Calculated properties

r²SCANh gives Ga7In8CoSb16 [I-42m, tetragonal] a calculated density of 5.64 g/cm^3 and an energy relative to competing phases of 49 meV/atom.

r2SCAN predicts that the (31-1) surface of Fe2Ge3O8 [C2/m] has a surface energy of 0.86 J/m².

r2SCAN predicts that Ti4ON [Cmmm, orthorhombic] has a calculated density of 5.01 g/cm^3, an energy relative to competing phases of 21 meV/atom, a cohesion energy of 6.10 eV atom⁻¹ and a D(E_F) of 0.46 per eV per atom.

r²SCAN+rVV10 gives ThGdTe6 [Amm2, orthorhombic] a sliding barrier ΔE_slide of 4.11 meV Å⁻².

r2SCAN gives Rh7Sc [Fm-3m, cubic] a volume of 14.2 Å3/atom.

r2SCAN predicts that Hf2SrBaO6 [Fm-3m, cubic] has a modulus of elasticity in shear of 108 GPa and an E of 269 GPa.

r²SCAN+rVV10 gives FeB2 [Pnma] a calculated density of 6.08 g/cm^3, an energy relative to competing phases of 31 meV/atom and a cohesion energy of 6.00 eV atom⁻¹.

r2SCAN predicts that B2 AgY has a modulus of elasticity in shear of 30 GPa and an E of 80 GPa.

r2SCAN predicts that Sc5Se6 [C2/m] (no spin) has a volume of 21.9 Å3/atom.

r²SCAN+rVV10 predicts that the (010) surface of Pb7HfSn8Te16 [C2/m] has a surface energy of 0.39 J/m².

DD-RSH-CAM predicts that SrGeO3 [P21/c] has a calculated band gap energy E_g from DD-RSH-CAM of 7.22 eV. In the lab, SrGeO3 (cubic perovskite, Pm-3m) shows a band gap of 2.7 eV.

r²SCAN, harmonic predicts that Pd8PbCa7Te8O48 [P-3, trigonal] (element: Pb) has a one-dimensional root-mean-square displacement of lead at 298 K from r2SCAN of 0.084 Å.